Calculations on C (space group R-3m) with GFN1-xTB (tight binding) (remark: doubtful: the k-mesh, or the interpolation on it, may be too coarse; without LO-TO splitting) yield a highest zone-center phonon of 1516 cm-1. In the lab, C (diamond, Fd-3m) shows a highest zone-centre phonon of 1332 cm⁻¹ (single crystal, T2g, Raman).
With r²SCAN, we obtain for the scandium gallium aluminum nitride ScGaAl3N5 (space group Imm2) a volume of 11.4 Å³/atom.
With GGA-PBEsol, we obtain for the lithium scandium lead oxide LiScPb2O6 (space group R3) (+0.8% uniaxial strain along [11-20]) (remark: without LO-TO splitting) a highest zone-center phonon of 567 cm-1.
With mBEEF, we obtain for the rubidium strontium oxide Rb2SrO2 (space group P-3m1) (remark: doubtful: the gap is so narrow that the bands may be inverted) a hole mass (harmonic mean over directions) of 0.755 m_e.
With GGA-PBEsol, we obtain for the sodium lithium silver carbide Na2LiAg3C6 (space group R32) (+2.25% uniaxial strain along [11-20]) (remark: without LO-TO splitting) a highest zone-center phonon of 1977 cm-1.
Calculations on RbK2NaCl4 (space group P2/m) with rSCAN yield a calculated smallest direct gap of 5.524 eV.
With GGA-PBEsol, we obtain for LaAg2Al2 intermetallic (space group I4/mmm) a bulk modulus of 84 GPa.
Calculations on the silver gallium iodide AgGaI4 (space group I-4) (at 3 GPa) with r²SCAN+D3(BJ)-ATM yield a volume of 33.5 Å³/atom.
With PET-OMat-S (machine-learned potential), we obtain for ordered NbAs0.25P0.75 (space group C2) (+1.5% biaxial strain in the (001) plane) (remark: without LO-TO splitting) a highest zone-center phonon of 368 cm-1.
Calculations on the barium platinum oxide Ba3PtO4 (space group I4/mmm) with optB88-vdW (remark: doubtful) yield an electron effective mass of 0.51 m_e.
Calculations on ScZrZn2 intermetallic (space group Fm-3m) with r²SCAN yield a formation energy of -0.34 eV/atom.
Calculations on MgMn4Sn intermetallic (space group F-43m) with HISS+SOC yield a calculated band gap of 0.00 eV.
Calculations on AlAs2In3Sb2 (space group P3m1) (-2% uniaxial strain along [0001]) with PET-OMAD-S (machine-learned potential) yield an energy relative to the unstrained cell of 3.200 meV/atom and a uniaxial stress, positive in tension of -1.690 GPa.
With PET-OMat-S (machine-learned potential), we obtain for CoCu2 intermetallic (space group C2/m) a formation energy of 0.15 eV/atom.
Calculations on SrLaPSe (space group R3m) with vdW-DF2 yield a hole mass (harmonic mean over directions) of 0.712 m_e.
With HSE, we obtain for Ge5Si3 (space group Cm) (-2% biaxial strain in the (010) plane) (remark: without LO-TO splitting) a highest zone-center phonon of 434 cm-1.
With HSE, we obtain for the tantalum copper silicide TaCuSi2 (space group P4/nmm) an elastic constant C33 of 266.0 GPa, an elastic constant C44 of 126.8 GPa, a Poisson's ratio (Hill average) of 0.244, a longitudinal speed of sound in a polycrystal of 6.048 km/s, a transverse speed of sound in a polycrystal of 3.521 km/s and an elastic Debye temperature of 483.4 K.
With GGA-PBEsol, we obtain for the strontium silver sulfide SrAg2S2 (space group P-3m1) (remark: without LO-TO splitting) a highest zone-center phonon of 259 cm-1.
With r²SCAN+SOC, we obtain for Ti2TaNbGe4As4 (space group I4mm) a volume of 16.8 Å³/atom.
With GGA-PBEsol, we obtain for scheelite-type CaMoO4 (space group I4_1/a) (+1% biaxial strain in the (110) plane, other dimensions held) (remark: without LO-TO splitting) a highest zone-center phonon of 875 cm-1. In experiments on unstrained CaMoO4 (I41/a), the highest zone-centre phonon is 879 cm⁻¹ (spontaneous Raman).
With MACE-MPA-0 (machine-learned potential), we obtain for Cl6GeRbSc (space group P312) a formation energy of -1.81 eV/atom.
With SevenNet-0 (machine-learned potential), we obtain for As2Ga3InSb2 (space group Amm2) a lowest optical phonon at the zone centre (negative if imaginary) of 45.30 cm⁻¹.
With r²SCAN, we obtain for the barium lanthanum niobium oxide Ba2LaNbO6 (space group C2/m) (+1% uniaxial strain along [010]) a static dielectric constant of 51.6. When unstrained Ba2LaNbO6 (C2/m) is measured, the static permittivity is 45 (Hakki-Coleman resonator).
Calculations on Pd10CdIn intermetallic (space group C2/m) with HSE yield a calculated band gap of 0.00 eV.
Calculations on Cs3NbSe3Te (space group R3m) with r²SCAN+D3(BJ) yield a mean electronic relative permittivity of 4.155, a long-wavelength refractive index (mean over directions) of 2.038 and a birefringence (extraordinary less ordinary index) of 0.020.
With rVV10, we obtain for HRhS2 (space group Pmn21) a hole mass (harmonic mean over directions) of 0.925 m_e, a shear modulus (Hill average) of 28.70 GPa, a Young's modulus (Hill average) of 71.11 GPa and a Poisson's ratio (Hill average) of 0.239.
Calculations on Ga2In2S3Se (space group P3m1) with r²SCAN+D3(BJ) (remark: without LO-TO splitting) yield a highest zone-center phonon of 333 cm-1.
Calculations on Mg2Sc2Zr (space group I4/mmm) with DFT-LDA (remark: doubtful: it includes the strain energy of another functional's geometry) yield a formation energy of -0.04 eV/atom.
Calculations on Sc2AsSe (space group C2/m) with SG4 yield a density of states within about 0.4 eV of the Fermi level of 0.396 states/eV per atom.
Calculations on Sc3As2S (space group P-3m1) with DFT-LDA yield a formation energy of -1.70 eV/atom.
With HSE, we obtain for the titanium nickel arsenide TiNiAs (space group P6_3/mmc) (on the lattice of HfNiAs) a density of states within about 0.2 eV of the Fermi level of 0.466 states/eV per atom, a spin polarisation near the Fermi level of 17.96 % and a largest spin moment on one atom of 0.128 μB.
Calculations on GaO3Si (space group P-31m) with MS-PBEl yield a hole mass (harmonic mean over directions) of 1.096 m_e.